compound & symmetry & observed & method & remark & result \\
\hline
Sr3Ce2ThN6 & C2/m, monoclinic & - & r²SCAN & - & electron effective mass 11.00 m0 \\
Sr2MgAg3 & Cm, monoclinic & - & r²SCAN & - & average volume per atom 26.7 Å³ per atom \\
Li3RuH7 & P42/mnm, tetragonal & - & r²SCAN & - & average net Bader charge per Li atom 0.89 e; average net Bader charge per Ru atom 0.24 e; average net Bader charge per H atom -0.42 e \\
TaNbS4 & P-6m2, hexagonal & - & r2SCAN+rVV10 & - & ε″ (interband, 0.5 eV) 0.85; ε″ (interband, 0.75 eV) 2.2; ε″ (interband, 1 eV) 0.57; ε″ (interband, 1.25 eV) 0.76; ε″ (interband, 1.5 eV) 3.4; ε″ (interband, 2 eV) 4.3 \\
Mg3Ir3CuGa2 & P-62m & - & r²SCAN & - & CIELAB lightness L* 77; redness (a*) 3; b* value 7; chroma C* 7 \\
SrCuScSeS2 & Cmcm, orthorhombic & - & r²SCAN & elastically unstable & ρ_calc 4.41 g/cm^3 \\
Fe6Pd5Pt & Immm, orthorhombic & - & r²SCAN & - & formation energy from the elements -0.16 eV/atom \\
Ti2Ga3Al3 & Pmmm, orthorhombic & - & r²SCAN & - & average net Bader charge per Ti atom 1.01 e; average net Bader charge per Ga atom -1.00 e; average net Bader charge per Al atom 0.33 e \\
Y2SnS4 & C2/m, monoclinic & - & r2SCAN+rVV10 & - & electron DOS mass mde 1.2 m0; conduction-band effective DOS at 300 K 3.2e+19 per cm³; energy difference between the first and second conduction bands 0.56 eV; hole eff. mass 0.63 m0; m*_DOS,h 0.69 m0; hole effective density of states (Nv) at 300 K 1.4e+19 per cm³ \\
Rb2CuFeCl6 & Fm-3m & - & r2SCAN+U & - & Rb-site Vzz -0.13 ×10²¹ V/m²; Rb quadrupolar asymmetry parameter ηQ 0.00; magnitude of the Rb quadrupole coupling constant 0.419 MHz; highest NQR transition frequency for Rb 0.209 MHz; Cu-site Vzz 1.25 ×10²¹ V/m²; Cu quadrupolar asymmetry parameter ηQ 0.00 \\
Ca2Cu3Ge & P63/mmc, hexagonal & - & r²SCAN & - & shortest Cu–Ge bond length 2.62 Å; shortest Ca–Cu bond length 3.02 Å \\
LaAu2F8 & I422, tetragonal & - & r²SCAN & - & formation energy from the elements -2.27 eV/atom \\
MgNiO3 & Pnma, orthorhombic & - & r2SCAN+U & - & electron effective mass 1.00 m0 \\
C8H8Cu3Na2O16 & P-1, triclinic & volume 11.77 Å³/atom (293 K, diffraction) & r2SCAN+rVV10 & - & average volume per atom 11.1 Å³ per atom \\
K3BiF6 & P21/c, monoclinic & - & r²SCAN & - & average volume per atom 19.2 Å³ per atom \\
Sr3Au9In2 & Immm, orthorhombic & - & r²SCAN & - & interband ε2 averaged over 800–2500 nm 44 \\
Pd2NiSi & Cmcm & - & r²SCAN & - & average net Bader charge per Pd atom -0.40 e; average net Bader charge per Ni atom -0.05 e; average net Bader charge per Si atom 0.86 e \\
PbICl (lead chloroiodide) & Pnma, orthorhombic & - & r2SCAN+rVV10 & - & stiffness matrix element C11 33.7 GPa; stiffness matrix element C12 30.0 GPa; stiffness matrix element C13 10.6 GPa; stiffness matrix element C22 51.5 GPa; stiffness matrix element C23 30.3 GPa; stiffness matrix element C33 39.9 GPa \\
ScTaNi4Al2 & P4/mmm, tetragonal & - & r²SCAN & - & ε″ (interband, 3 eV) 13; ε″ (interband, 5 eV) 12 \\
Ba3LaO4 & I4/mmm, tetragonal & - & r²SCAN & - & average volume per atom 20.0 Å³ per atom \\
Nb2VTe4 & C2/m, monoclinic & - & r²SCAN & - & normalized volume derivative of the magnetic moment, (V/M)(dM/dV) 0.78; bulk modulus 65.2 GPa \\
Li2EuSiO4 & I-42m, tetragonal & - & r²SCAN & - & site-projected magnetic moment of Eu 6.74 μ_B \\
Li4P2O7 (tetralithium diphosphate) & P-1, triclinic & - & r²SCAN & - & VB1–VB2 splitting 0.00 eV \\
Y3Ni4In7 & C2/m, monoclinic & - & r²SCAN & - & mean Bader atomic volume of yttrium 16.7 Å^3; mean Bader atomic volume of nickel 18.4 Å^3; mean Bader atomic volume of indium 22.6 Å^3 \\